DFT results

When CaF2 in P4/mmm is calculated with PET-MAD-S 1.6+D3(BJ) (machine-learned potential), the V/N is 13.4 Å3/atom. In the lab, CaF2 (Fm-3m) shows a volume of 13.50 Å³/atom (100 K, diffraction). When Zn2SiO4 in I-42d is calculated with rigid-ion Morse (force field), the V/N is 11.3 Å3/atom. In experiments on Zn2SiO4 (R-3), the volume is 12.42 Å³/atom (diffraction). When monoclinic Fe2Pt2PdNi in Cm, #8 (uniaxial [100] strain of +1.2%) is calculated with PET-OMat-S (machine-learned potential), the V/N is 13.1 Å3/atom. We ran PET-OMAD-S (machine-learned potential) on tetragonal Ba2ZrTiO6 in P4/mmm, #123 (at 10 GPa) and found that its V/N is 12.9 Å3/atom. We ran PET-MAD-S 1.6 (machine-learned potential) on cubic SiGe7 in P-43m, #215 and found that its V/N is 22.5 Å3/atom. We ran revPBE on tetragonal Mg2SSe in P-4m2, #115 and found that its V/N is 26.2 Å3/atom. When orthorhombic Sr3ZrSn2O9 in Cmmm, #65 is calculated with PBE, the V/N is 14.1 Å3/atom. We ran PBE on orthorhombic InNiAu2Sn2 in Immm, #71 and found that its V/N is 20.3 Å3/atom. When Sc2InGaO6 in Cm is calculated with PBE, the V/N is 12.2 Å3/atom. We ran MS2 on rhombohedral lanthanum lutetium oxide (LaLuO3) in R-3c, #167 and found that its V/N is 14.6 Å3/atom. We ran r2SCAN on ZrS2 in Fm-3m and found that its V/N is 20.4 Å3/atom. When orthorhombic CoAgSi2 in Pmn21, #31 (at 6 GPa) is calculated with vdW-DF-C09, the V/N is 13.5 Å3/atom. We ran PBEsol on monoclinic SnSi3CGe3 in Cm, #8 (uniaxial [100] strain of +2%) and found that its V/N is 19.5 Å3/atom. We ran PBEsol+D3(BJ) on cubic perovskite cesium cadmium fluoride in Pm-3m, #221 and found that its V/N is 17.5 Å3/atom. We ran r2SCAN on monoclinic Ti5CN4 in C2/m, #12 and found that its V/N is 9.6 Å3/atom. We ran PBEsol on Ge5Si11 in Pm and found that its V/N is 20.9 Å3/atom. When Eu3FeO in Pm-3m is calculated with PBE, the V/N is 24.1 Å3/atom. We ran PET-MAD-S 1.6 (machine-learned potential) on tetragonal InGaN2 in P-4m2, #115 and found that its V/N is 13.4 Å3/atom. We ran PET-OMat-S (machine-learned potential) on tetragonal CSiO4 in I41md, #109 (uniaxial [110] strain of +2.4%) and found that its V/N is 9.9 Å3/atom. We ran PET-OMat-S (machine-learned potential) on monoclinic zinc germanium nitride (ZnGeN2) in P21/c, #14 and found that its V/N is 12.4 Å3/atom. In the lab, ZnGeN2 (Pna21) shows a volume of 11.40 Å³/atom (diffraction). When tetragonal yttrium tantalate (YTaO4) in P-4m2, #115 (at 1.5 GPa) is calculated with PBEsol, the V/N is 11.2 Å3/atom. As measured, YTaO4 (P2/c) at ambient pressure has a volume of 12.21 Å³/atom (diffraction). We ran MACE-MPA-0 (machine-learned potential) on NaCl-type barium sulfide and found that its V/N is 33.8 Å3/atom. Experimentally, it has a volume of 32.58 Å³/atom (diffraction). We ran PBEsol on tetragonal HfSnSi2O8 in I-4m2, #119 and found that its V/N is 10.8 Å3/atom. When trigonal TaReS4 in P-3m1, #164 (at 6 GPa) is calculated with rev-vdW-DF2, the V/N is 16.9 Å3/atom.